Computed values

r²SCAN run on cubic Ga4SbAs3 in P-43m finished: mean atomic volume = 24.2 Å^3/atom
MACE-MPA-0 (machine-learned potential) run on tetragonal WSi2 finished: mean atomic volume = 13.5 Å^3/atom [experiment: volume = 13.48 Å³/atom (diffraction)]
PET-OMAD-S (machine-learned potential) run on Sn2GeSi in P3m1 finished: mean atomic volume = 27.5 Å^3/atom
r2SCAN+rVV10 run on orthorhombic C in Fmmm finished: mean atomic volume = 8.8 Å^3/atom [experiment: volume = 8.74 Å³/atom (diffraction)]
GGA-PBEsol run on InGaAlN3 in Cm finished: mean atomic volume = 12.3 Å^3/atom
GGA-PBEsol run on monoclinic ScAlO3 in C2/m finished: mean atomic volume = 11.2 Å^3/atom [experiment: ScAlO3 (Pnma): volume = 9.30 Å³/atom (293 K, diffraction)]
LDA run on tetragonal BaCaZr2O6 in I-42m finished: mean atomic volume = 13.4 Å^3/atom
r²SCAN run on monoclinic Sn2Si4C5Ge in Cm finished: mean atomic volume = 13.5 Å^3/atom
PET-OMat-S (machine-learned potential) run on monoclinic Pt6Li3Pd in Pm finished: mean atomic volume = 14.6 Å^3/atom
MACE-MPA-0+D3(BJ) (machine-learned potential) run on cubic Zn3CdO4 in P-43m finished: mean atomic volume = 13.1 Å^3/atom
PET-OMat-S (machine-learned potential) run on eta-AuSn4 in Ccce finished: mean atomic volume = 26.4 Å^3/atom [experiment: AuSn4 (Aea2): volume = 24.84 Å³/atom (diffraction)]
r²SCAN run on Hf2PtCu in P4/mmm finished: mean atomic volume = 17.4 Å^3/atom
r²SCAN run on trigonal GaAl2As2P in P3m1 finished: mean atomic volume = 22.0 Å^3/atom
GGA-PBEsol run on orthorhombic Al3Sb2P in Cmc2_1 finished: mean atomic volume = 25.8 Å^3/atom
LDA run on tetragonal NbP in I4_1md finished: mean atomic volume = 15.4 Å^3/atom
GGA-PBE run on orthorhombic Au3NbSe2S2 in Cmm2 finished: mean atomic volume = 27.6 Å^3/atom
GGA-PBE run on tetragonal Sn2GeC in P-4m2 finished: mean atomic volume = 23.2 Å^3/atom
GGA-PBEsol run on monoclinic PdP2 in C2/c finished: mean atomic volume = 16.5 Å^3/atom
GGA-PBE run on zincite (ZnO) finished: mean atomic volume = 12.4 Å^3/atom [experiment: volume = 11.90 Å³/atom (298 K, diffraction)]
GGA-PBE run on orthorhombic Pd2GeSi in Pmn2_1 finished: mean atomic volume = 15.8 Å^3/atom
GGA-PBEsol run on orthorhombic Ta3Zr3Sn2 in Pmm2 finished: mean atomic volume = 19.7 Å^3/atom
LDA run on CdCl2-type NiCl2 finished: mean atomic volume = 18.0 Å^3/atom [experiment: volume = 20.31 Å³/atom (diffraction)]
SevenNet-l3i5 (machine-learned potential) run on hexagonal Mn2SbBi in P-6m2 finished: mean atomic volume = 21.7 Å^3/atom
rigid-ion Morse (force field) run on ilmenite-type MgGeO3 in R-3 finished: mean atomic volume = 9.9 Å^3/atom [experiment: volume = 9.67 Å³/atom (diffraction)]